First-principles data

formula & space group & case & observed & functional & remark & result \\
\hline
NaAlSe2 & C2/c & (010) surface, thickness t = 4.4 Å & - & HSE06 hybrid DFT & - & mean nearest-neighbour distance 2.551 Å; film thickness (nucleus to nucleus) 2.412 Å; minimum distance between any two atoms 2.400 Å \\
Fr3K2AgSb2 & R-3m & Te_Sb, on 1 of 8 sublattice sites & - & HSE06 hybrid DFT & - & calculated max. energy gap near E_F 1.012 eV; calculated energy gap between occupied and unoccupied states 0.000 eV \\
Zr2AuAl2 & P4/mbm & (100) surface, thickness t = 13.1 Å & - & r2SCAN+SOC & doubtful: it includes the strain energy of another functional's geometry & surface energy σ 1.90 J m⁻² \\
Ti4C3S & P6_3/mmc & - & - & SevenNet-l3i5 (machine-learned potential) & - & G_Hill 128.5 GPa; E_Hill 320.0 GPa; elastic tensor component C11 374.0 GPa; elastic tensor component C12 117.2 GPa; elastic tensor component C13 135.5 GPa; elastic tensor component C33 361.0 GPa \\
Heusler YPd2Sn & - & - & volume = 18.81 Å³/atom (diffraction) & r2SCAN+SOC & - & volume per atom 19.2 A^3/atom \\
Fe3CoNi & R3m & (11-20) surface, thickness t = 3.7 Å & - & PBEsol+DMFT & not the ground state & highest long-lived on-site d-electron moment in the paramagnetic (PM) phase 2.634 μB; instantaneous d-shell moment (maximum over sites) 2.824 μB \\
delafossite LaCuO2 & R-3m & - & - & PBEsol0 & - & optical absorption threshold at 10 per micron 4.972 eV; R(589 nm) 12.05 %; n(589 nm) 2.063; k at 589 nm 0.000; n(193 nm) 1.846; k at 193 nm 0.904 \\
Y2CoZn & P4/mmm & - & - & OFR2 & - & magnetic moment 0.14 Bohr magnetons per atom \\
VCuAl & P4/nmm & - & - & PET-OMAD-S (machine-learned potential) & - & volume per atom 13.1 A^3/atom \\
Sc2IrAl & Fm-3m & Y_Sc, on 1 of 16 sublattice sites & - & r2SCAN meta-GGA & - & D(E) averaged from about 0.4 eV below to about 0.4 eV above E_F 0.377 states/eV per atom \\
W2MoTe6 & P-6m2 & Nb_Mo, on 1 of 4 sublattice sites & - & rVV10 & - & substitution energy -0.50 eV \\
Zr3Ti2Ag & P4/mmm & (110) surface, thickness t = 4.3 Å & - & r2SCAN meta-GGA & - & mean nearest-neighbour distance 2.783 Å; film thickness (nucleus to nucleus) 2.164 Å; minimum distance between any two atoms 2.743 Å \\
La3IrPt2 & C2/m & - & - & r2SCAN meta-GGA & - & unit-cell edge length a 13.90 Å; b 4.597 Å; c-axis lattice parameter 9.812 Å \\
TiVMo2N4 & P3m1 & Sn substituting for V, 1 in 4 & - & HSE06 hybrid DFT & doubtful: the cells may differ in a second way, such as a distortion that only some of them made, so their differences needn't come from the stated change & D(E) averaged from about 0.4 eV below to about 0.4 eV above E_F 0.291 states/eV per atom \\
Al5P3As2 & Cm & (010) surface, thickness t = 5.9 Å & - & WC & - & IP 5.38 eV \\
BaRhO6I & P312 & - & - & HSE06 hybrid DFT & - & calculated max. energy gap near E_F 3.408 eV; calculated energy gap between occupied and unoccupied states 3.408 eV \\
LaFeCoB2 & I-4m2 & - & - & MACE-MPA-0 (machine-learned potential) & - & G_Hill 62.03 GPa; E_Hill 157.7 GPa; elastic tensor component C11 254.5 GPa; elastic tensor component C12 39.36 GPa; elastic tensor component C13 71.57 GPa; elastic tensor component C33 166.3 GPa \\
Cr2HfZrN4 & R3m & C substituting for N (site 4 of 8), 12.5% C & - & HSE06 hybrid DFT & - & net spin magnetization integrated over the cell 9.189 μB; max. atomic spin moment m_s 2.543 μB \\
InAl2Ga3PAs5 & Cm & - & - & PET-OMat-S (machine-learned potential) & - & E_f -0.37 eV per atom \\
Si & P21/m & (010) surface, 9.6 Å film, hydrogen-capped & bulk Si (diamond, Fd-3m): smallest direct gap = 3.4 eV (approximate) & HLE16 & - & calculated lowest direct bandgap 2.408 eV \\
Hf2ZrPt2Se10 & Cm & - & - & HSE06+D3 & - & energy relative to the composition-weighted average of Hf3Pt2Se10 and Zr3Pt2Se10 in their C2/m forms 0.270 meV per atom \\
MgZr3 & Pmmn & neutral Mg_Zr (site 2 of 2), Mg-rich case, periodic cell with 32 atoms & - & SCAN & doubtful: it includes the strain energy of another functional's geometry & ΔE_f 0.42 eV \\
K2AgAuZrTe4 & C222 & - & - & HSE06 hybrid DFT & - & density 5.339 g/cm^3; mean nearest-neighbour distance 2.989 Å; unit-cell edge length a 6.342 Å; b 14.77 Å; c-axis lattice parameter 6.540 Å; average distance from Ag to its 4 nearest neighbors 2.827 Å \\
Sc2TaC2 & C2/c & - & - & r2SCAN meta-GGA & - & volume per atom 14.6 A^3/atom \\
Co3Cu5 & P2/m & - & - & HSE06 hybrid DFT & doubtful: it includes the strain energy of another functional's geometry & E_f 0.08 eV per atom \\
Ag2HgSiSe3Te & Cm & Sb_Se (site 2 of 2), on 1 of 12 sublattice sites & - & optPBE-vdW & doubtful: it includes the strain energy of another functional's geometry & substitution energy 1.06 eV \\
CrPd3Au & C2/c & - & - & HSEsol & not the ground state & calculated band gap 0.00 eV \\
rock salt neodymium nitride & - & (110) surface, thickness t = 3.5 Å & - & HSE06 hybrid DFT & - & max. atomic spin moment m_s 2.836 μB \\
BaMoSbO6 & P312 & (11-20) surface, thickness t = 8.1 Å & - & r2SCAN+D3(BJ)-ATM & - & workfunction 7.14 eV \\
Zr6Ni2Si5Ge & P1 & long dopant–dopant distance & - & r2SCAN+rVV10 & - & D(E) averaged from about 0.4 eV below to about 0.4 eV above E_F 0.459 states/eV per atom \\
Ti3FeIr2 & P4/mmm & - & - & DFT (PBEsol) & - & calculated band gap 0.00 eV \\
RbKAuAs & Ama2 & - & - & DFT (PBEsol) & - & θ_D from the mean sound velocity 139.6 K \\